PBE+D3(BJ) predicts that Mg₂ZnCl₆ (C2/m) has a volume of 21.8 Å3/atom.
MACE-MPA-0 (machine-learned potential) predicts that Hf3V2N5 (R-3m) (+3% uniaxial strain along [0001], other dimensions held) has a ΔE vs. the undeformed cell of 9.956 meV per atom and a uniaxial tensile stress (negative in compression) of 9.494 GPa.
r²SCAN predicts that hcp Y (P6₃/mmc) (remark: doubtful) has an average band velocity magnitude at EF of 2.841 10⁵ m/s.
MACE-MPA-0 (machine-learned potential) predicts that hexagonal TaSi₂ ((112̄0)-plane biaxial strain: -1.5%) has a ΔE vs. the undeformed cell of 12.50 meV per atom and an average in-plane stress (tensile positive) of -9.543 GPa.
PBE gives Y₂InGa₃N₆ (P31m) a theoretical minimum direct band gap of 1.289 eV.
PBEsol gives Sr3Zr3In2N2 (P-4m2) (+1.2% biaxial strain in the (001) plane) a volume of 22.2 Å3/atom.
r²SCAN+D3(BJ) gives Ga₂AlPAs₂ (I4̄m2) ((100)-plane biaxial strain: -2.4%) an effective mass of electrons of 0.35 m_e.
PBE+D3(BJ) predicts that BiVTe₄ (Pmn2₁) has a density of states N(E) averaged over approximately EF ± 0.4 eV of 0.610 states/eV per atom, a spin polarisation in the vicinity of the Fermi level of 36.05 % and a largest atomic spin magnetic moment of 1.238 μ_B.
PBEsol predicts that MgIn₂O₄ (I4/mmm) (using the MgLa₂O₄ cell parameters) (remark: doubtful) has a density of states N(E) averaged over approximately EF ± 0.2 eV of 0.074 states/eV per atom.
PBEsol gives CoMnP (P6̄2m) a density of states N(E) averaged over approximately EF ± 0.2 eV of 0.601 states/eV per atom, a spin polarisation in the vicinity of the Fermi level of -20.81 % and a largest atomic spin magnetic moment of 2.606 μ_B.
GFN1-xTB (tight binding) gives diamond-structure Si (at a pressure of 8 GPa) a volume of 20.4 Å3/atom. When Si (Fd-3m) at ambient pressure is measured, the volume is 20.02 Å³/atom (298 K, diffraction).
HSE06@PBE predicts that Hf₃Si₃N₈ (C2) (at a pressure of 10 GPa) has a theoretical bandgap of 2.93 eV.
MACE-MPA-0 (machine-learned potential) predicts that Y2Sc3N5 (I4/mmm) has a volume of 13.0 Å3/atom.
PBE+D3(BJ) predicts that Ta₃MoS₇Se (P3m1) has an E_form of -1.08 eV per atom.
PET-OMat-S (machine-learned potential) predicts that rutile ReO₂ has a volume of 11.0 Å3/atom. When ReO2 (Pbcn) is measured, the volume is 10.41 Å³/atom (diffraction).
rev-vdW-DF2 gives Cs₄HgP₂ (R3̄m) a theoretical bandgap of 0.60 eV.
r²SCAN gives HfC (P63/mmc) a density of states N(E) averaged over approximately EF ± 0.2 eV of 0.074 states/eV per atom.
PBE predicts that Lu5Fe19C6 (P6/mmm) has a length of lattice vector a of 5.031 Å and a lattice constant c of 16.21 Å.
r²SCAN predicts that ordered Al₀.₇₅In₀.₂₅N (Amm2) (Imm2-type ordering) has an E_form of -1.19 eV per atom.
r²SCAN gives rock salt ZrN ((001)-plane biaxial strain: -1%) a volume of 11.9 Å3/atom. In the lab, unstrained ZrN (Fm-3m) shows a volume of 11.99 Å³/atom (diffraction).
PBEsol gives PbSiGe₂ (P4̄m2) (+1% [110] uniaxial strain) a ΔE vs. the undeformed cell of 0.502 meV per atom and a uniaxial tensile stress (negative in compression) of 0.609 GPa.
PBEsol predicts that ScNbO₄ (Cmmm) has a theoretical minimum direct band gap of 2.238 eV. In the lab, ScNbO4 (monoclinic wolframite-type, P2/c) shows a band gap of 4.8 eV (powder, UV-vis diffuse reflectance).
MACE-MPA-0 (machine-learned potential) predicts that RuSi (P2₁3) (using the CoSi cell parameters) has a bulk elastic modulus of 468 GPa.
PBEsol predicts that RuPt₂NiGe₄ (Pm) has a length of lattice vector a of 5.500 Å, a b lattice parameter of 3.577 Å, a lattice constant c of 6.161 Å, a ρ of 11.51 g/cc, a nearest-neighbor distance averaged over all atoms of 2.444 Å and a β (conventional cell) of 90.00 deg.
LDA gives Co₂PF (R3̄m) (at a pressure of 6 GPa) a theoretical bandgap of 0.00 eV.
PBE+D3(BJ) predicts that Cs₂Se (P2₁/c) has an E_form of -1.34 eV per atom.
LDA predicts that Co5Cu (P-62m) (+1.2% uniaxial strain along [1-100]) has a net magnetization of 1.28 μB per atom.
GFN1-xTB (tight binding) gives a 2D sheet of WMoS₂Se₂ (+0.8% uniaxial strain along the shortest lattice vector) a ΔE vs. the undeformed cell of 0.563 meV per atom and an in-plane uniaxial stress (+ tensile, − compressive) of 0.716 N/m.
PBEsol gives ordered Cd₀.₅Zn₀.₅Te (P3m1) ((0001)-plane biaxial strain: -3%) a volume of 29.5 Å3/atom.
HSE06@PBE gives PbMg3Se2Te2 (Cm) (on the lattice of PbCd3Se2Te2) a theoretical minimum direct band gap of 2.696 eV.
PBE gives NbMo₇N₈ (P3m1) (-2% [0001] uniaxial strain) a strain averaged over the two transverse directions of 0.677 %.
AM05 gives Mo₃GeSi₅ (Cm) a density of states N(E) averaged over approximately EF ± 0.2 eV of 0.092 states/eV per atom.